DFT results

Sr2Hg4CdIn (R-3m, no. 166), +1.6% [1-100] uniaxial strain by PBEsol => unit-cell edge length a 5.275 Å, lattice parameter c 25.61 Å, ρ 9.837 g/cm^3, mean NN distance 3.169 Å, shortest In–neighbor distance in the first coordination shell 3.204 Å, longest In–neighbour distance in the first coordination sphere 3.732 Å
Ti2PN (P4/mmm, no. 123), at 12 GPa by PBE => unit-cell edge length a 3.228 Å, lattice parameter c 4.585 Å, ρ 4.891 g/cm^3, mean NN distance 2.282 Å, shortest Ti–neighbor distance in the first coordination shell 2.282 Å, longest Ti–neighbour distance in the first coordination sphere 2.292 Å
DyFe6Ni4Si2 (Immm, no. 71) by PBE => unit-cell edge length a 4.766 Å, b-axis length 8.071 Å, lattice parameter c 8.416 Å
KSrCO3F (P-6m2, no. 187), (11-20) biaxial strain, ε = +1% by PBE => unit-cell edge length a 5.358 Å, lattice parameter c 4.814 Å, ρ 2.878 g/cm^3, mean NN distance 1.859 Å, shortest C–neighbor distance in the first coordination shell 1.303 Å, longest C–neighbour distance in the first coordination sphere 1.305 Å; vs expt.: unstrained KSrCO3F (P-6m2): a = 5.26, c = 4.696 Å
Li2MnV3O8 (R3m, no. 160), at 2 GPa by PBE => unit-cell edge length a 5.771 Å, lattice parameter c 14.71 Å, ρ 4.105 g/cm^3, mean NN distance 1.939 Å, shortest Li–neighbor distance in the first coordination shell 1.910 Å, longest Li–neighbour distance in the first coordination sphere 2.092 Å
InAl2N3 (Cmc21, no. 36) by PBE => unit-cell edge length a 9.833 Å, b-axis length 5.654 Å, lattice parameter c 5.248 Å, ρ 4.799 g/cm^3, mean NN distance 1.950 Å
Al12Sb3PAs8 (Cm), +1.5% biaxial strain in the (001) plane by PBE => unit-cell edge length a 13.89 Å, b-axis length 12.58 Å, lattice parameter c 7.075 Å, ρ 3.611 g/cm^3, mean NN distance 2.502 Å, shortest P–neighbor distance in the first coordination shell 2.414 Å
Ta3CN2 (Pmm2), -1.6% uniaxial strain along [100] by PBEsol => unit-cell edge length a 2.867 Å, b-axis length 9.033 Å, lattice parameter c 5.271 Å, ρ 14.18 g/cm^3, mean NN distance 2.086 Å, shortest N–neighbor distance in the first coordination shell 2.039 Å
CsCl-type cobalt aluminide, -1% [111] uniaxial strain by PBE => unit-cell edge length a 2.845 Å, ρ 6.194 g/cm^3, mean NN distance 2.444 Å, shortest Al–neighbor distance in the first coordination shell 2.444 Å, longest Al–neighbour distance in the first coordination sphere 2.471 Å, mean lateral strain ε_lat 0.186 %; vs expt.: unstrained CoAl (β, Pm-3m): a = 2.854 Å; unstrained CoAl (B2, Pm-3m): density = 6.14 g/cm³ (from lattice parameters)
Sr2RuNbO6 (I4/m, no. 87) by PBEsol => unit-cell edge length a 5.578 Å, lattice parameter c 7.945 Å, ρ 6.250 g/cm^3, mean NN distance 2.111 Å, shortest Sr–neighbor distance in the first coordination shell 2.643 Å, longest Sr–neighbour distance in the first coordination sphere 2.965 Å
Li3Co2VO6 (C2/m) by PBEsol => unit-cell edge length a 14.70 Å, b-axis length 2.832 Å, lattice parameter c 4.980 Å, ρ 4.844 g/cm^3, mean NN distance 1.962 Å, β (conventional cell) 109.2 deg
FePd (R-3m), spins ferromagnetic by PBEsol => unit-cell edge length a 2.670 Å, lattice parameter c 12.87 Å, ρ 10.18 g/cm^3, mean NN distance 2.641 Å
HfSi3O8 (C2, no. 5) by PBE => unit-cell edge length a 7.546 Å, b-axis length 7.669 Å, lattice parameter c 7.603 Å, ρ 2.949 g/cm^3, mean NN distance 1.653 Å, β (conventional cell) 90.01 deg
hcp Y (P63/mmc), at 8 GPa by PBE => unit-cell edge length a 3.454 Å, lattice parameter c 5.425 Å, ρ 5.269 g/cm^3, mean NN distance 3.366 Å, shortest Y–neighbor distance in the first coordination shell 3.366 Å, longest Y–neighbour distance in the first coordination sphere 3.454 Å; vs expt.: Y (P63/mmc) at ambient pressure: density = 4.48 g/cm³; Y (hcp, P63/mmc) at ambient pressure: a = 3.65, c = 5.73 Å (298 K)
CdMnTe2 (Cm, no. 8), -0.75% [010] uniaxial strain by PBEsol => unit-cell edge length a 7.701 Å, b-axis length 4.467 Å, lattice parameter c 7.743 Å, ρ 5.592 g/cm^3, mean NN distance 2.696 Å, shortest Cd–neighbor distance in the first coordination shell 2.779 Å
cesium lithium chromate (F-43m, no. 216), (111) biaxial strain, ε = +1.5% by PBE => unit-cell edge length a 8.282 Å, ρ 2.992 g/cm^3, mean NN distance 1.944 Å, shortest O–neighbor distance in the first coordination shell 1.649 Å, longest O–neighbour distance in the first coordination sphere 1.656 Å, strain perpendicular to the (111) plane -1.039 %